Calculated properties

Calculations on Ba3SiO5 in P-43m, cubic with DFT-HSE06 yield a mean atomic volume of 18.3 Å³ per atom. Measurements on Ba3SiO5 (I4/mcm) find a volume of 16.62 Å³/atom (diffraction).
Calculations on a neutral Se monovacancy (VSe) (site 2 of 2) in Y4SiSe3 in I4/mmm, tetragonal (32-atom supercell) with OFR2 yield an average DOS within approximately ±0.4 eV of the Fermi level of 0.379 states/eV per atom.
With DFT (LDA), we obtain for ullmannite-type BiIrTe (remark: doubtful: the k-points may have missed a band edge, or a crossing of bands) a calculated largest gap near E_F of 0.535 eV and a calculated HOMO-LUMO gap of 0.535 eV.
Calculations on a substitutional Mn impurity at the In site (MnIn) in delafossite InCuO2 in R-3m, rhombohedral (site fraction 1/7) with DFT-PBEsol yield a M_tot per cell of 3.926 μ_B and a highest spin magnetic moment among all atomic sites of 3.648 μ_B.
Calculations on the (110) surface of YPd2Sn in Fm-3m (7.1 Å film) with DFT-HSE06 (remark: doubtful: it includes the strain energy of another functional's geometry) yield an E_surf of 1.07 J/m2.
With HISS, we obtain for a neutral F interstitial in Mg6CdZnO8 in C2/m (32-atom cell) a calculated largest gap near E_F of 4.618 eV, a calculated HOMO-LUMO gap of 4.618 eV, a M_tot per cell of 1 μ_B and a highest spin magnetic moment among all atomic sites of 0.558 μ_B.
Calculations on Mo2WNb(010) in Immm, orthorhombic (film 9.0 angstroms in thickness) with DFT-HSE06 yield a calculated bandgap energy of 0.00 eV.
Calculations on the (100) surface of Y4AsTe3 in I4/mmm (12.0 Å film) with rev-vdW-DF2 yield an electron work function of 3.36 eV.
With DFT-r2SCAN, we obtain for a substitutional Bi impurity at the Sb site (BiSb) (site 1 of 2) in Sr8Sb5Te in I-4, tetragonal (site fraction 1/10) an average DOS within approximately ±0.4 eV of the Fermi level of 0.547 states/eV per atom.
With PET-OMAD-S (machine-learned potential), we obtain for a neutral Sn monovacancy (VSn) (4-fold site) in Sn5Ag6 in C2/m, monoclinic (Ag-rich case, periodic cell with 33 atoms) an energy of formation of 0.75 eV.
Calculations on Cd3Zn3Se2Te4 in P3m1 with DFT-HSE06 yield a calculated largest gap near E_F of 1.117 eV and a calculated HOMO-LUMO gap of 1.117 eV.
With MS-PBEl, we obtain for a (11-20) surface slab of MoTiC (thickness ≈ 8 Å, Hf substituted for the outermost Ti) an average DOS within approximately ±0.2 eV of the Fermi level of 0.714 states/eV per atom.
Calculations on Pt2SrAs2(001) in P2_1/c, monoclinic (film 13.3 angstroms in thickness) with DFT-r2SCAN yield an average DOS within approximately ±0.4 eV of the Fermi level of 0.423 states/eV per atom.
With DFT-r2SCAN, we obtain for a substitutional W impurity at the Mo site (WMo) in Al4CuMo in P4/mmm, tetragonal (site fraction 1/4) a ΔE_sub of 0.54 eV.
With optB88-vdW, we obtain for a substitutional Sr impurity at the Ba site (SrBa) in BaP3 in P2_1/c, monoclinic (site fraction 1/8) (remark: doubtful: it includes the strain energy of another functional's geometry) a ΔE_sub of 0.32 eV.
With BEEF-vdW, we obtain for a substitutional Zr impurity at the Ti site (ZrTi) (site 2 of 3) in Al2WTi3C2 in P3m1, trigonal (site fraction 1/12) (remark: doubtful: it includes the strain energy of another functional's geometry) a ΔE_sub of 0.40 eV.
Calculations on YScSe2O6F2 in Pm with DFT-HSE06 yield a mean interatomic distance between yttrium and its 7 nearest neighbouring atoms of 2.251 Å and a mean interatomic distance between scandium and its 7 nearest neighbouring atoms of 2.199 Å.
Calculations on Sc2In4Te3S5 in Pm with PET-OMAD-S (machine-learned potential) (remark: doubtful: it includes the strain energy of another functional's geometry) yield an alloy formation enthalpy from the R-3m parent compounds ScIn2Te4 and ScIn2S4 of 0.867 meV per atom.
Calculations on TiHfSi in P-62m, hexagonal with rev-vdW-DF2 (remark: doubtful: it includes the strain energy of another functional's geometry) yield a formation energy per atom of -0.80 eV atom⁻¹.
With DFT-PBEsol, we obtain for the (001) surface of WIr8 in I4/mmm (5.8 Å film) a calculated bandgap energy of 0.00 eV.
With rMS-RPBEl, we obtain for a neutral O vacancy (site 1 of 2) in Ba2CuBiO6 in I4/mmm (40-atom cell) a M_tot per cell of 0.059 μ_B and a highest spin magnetic moment among all atomic sites of 0.008 μ_B.
With optPBE-vdW, we obtain for the (100) surface of Na5BrI4 in I4/mmm (9.0 Å film) a conduction band minimum below the vacuum level of 2.80 eV.
With DFT-r2SCAN, we obtain for Nb2Ti in I4/mmm, tetragonal a mean atomic volume of 17.7 Å³ per atom.
With DFT-HSE06, we obtain for neutral Al on the Ti site (AlTi) in Al16Ru7Ti6 in Fm-3m, cubic (29-atom cell, μ_i = μ_i(pure element)) (remark: doubtful: it includes the strain energy of another functional's geometry) an energy of formation of -1.37 eV.